Computed values

Nb4W2Mo3 [P-3m1, no. 164], under biaxial strain of +0.5% in the (0001) plane; DFT-r2SCAN; out-of-plane strain normal to (0001): -0.579 %
Sc4CoAg2Ga [R-3m, no. 166]; DFT-PBEsol; elastic modulus C33: 174.2 GPa; elastic modulus C44: 35.41 GPa; Poisson's ratio (Voigt–Reuss–Hill average): 0.336; aggregate compressional wave velocity VP: 4.929 km/s; shear sound speed (polycrystalline): 2.451 km/s; Debye temperature derived from elastic moduli: 313.2 K
Cu3Fe2Co [Pm, no. 6]; DFT-r2SCAN; net spin moment: 1.21 μB/atom
Sn2TaSe4Te2 [P3m1, no. 156]; DFT (LDA); near-Fermi-level density of states (DOS, window half-width ≈ 0.2 eV): 0.612 states/eV per atom
Zr4PbSiN2 [P2/m, no. 10], using the Ti4PbSiN2 cell parameters; DFT-PBEsol; mean nearest-neighbour distance: 2.270 Å; mean bond length between the Zr site and its 3 nearest neighbours: 2.145 Å
PdCuAsO [P4/nmm]; DFT-r2SCAN; mean atomic volume: 16.5 Å³/atom
C2H6Hg [P2_1/c, no. 14]; HSE06+D3(BJ); calculated smallest valence-to-conduction band gap at the same k-point: 5.272 eV
Sn4TeS7 [P3m1, no. 156]; DFT (LDA) (remark: without LO-TO splitting); highest-frequency Γ mode without LO–TO splitting: 321 1/cm
Ti3SeTe5 [P3m1], +1.5% shear strain between [1-100] and [11-20]; r2SCAN+D3(BJ); near-Fermi-level density of states (DOS, window half-width ≈ 0.2 eV): 0.404 states/eV per atom; energy relative to the unstrained structure: 0.566 meV atom⁻¹; τ: 0.489 GPa
MgCd3O4 [Pmmm], +1.5% biaxial strain in the (001) plane; DFT-HSE06; calculated smallest valence-to-conduction band gap at the same k-point: 1.307 eV; energy relative to the unstrained structure: 3.820 meV atom⁻¹; average in-plane normal stress (+ tensile, − compressive): 3.498 GPa
Co8BC3 [C2/m, no. 12], antiferromagnetic order between adjacent (010) planes; DFT-HSE06 (remark: doubtful: it includes the strain energy of another functional's geometry); total energy with respect to the ferromagnetically initialised solution: 1.53 meV per Co atom
LiVTe2 [P-6m2, no. 187]; DFT (LDA); near-Fermi-level density of states (DOS, window half-width ≈ 0.4 eV): 0.678 states/eV per atom
ScFe2AlO6 [P4/mmm]; DFT-PBEsol; net spin moment: 0.48 μB/atom
Pb4GeS5 [I4, no. 79]; DFT-r2SCAN; calculated smallest valence-to-conduction band gap at the same k-point: 0.861 eV
MnGa2Se4 [I-4], spins parallel; SOGGA; largest local spin magnetic moment μ_spin: 4.166 μ_B; vs lab value: MnGa2Se4 (I-4): ordered moment 4.8 μB (for Mn, neutron powder diffraction at 4.2 and 3 K)
LaNi5 (lanthanum pentanickel) [P6/mmm, no. 191], using the PuNi5 cell parameters; BEEF-vdW; net spin moment: 0.22 μB/atom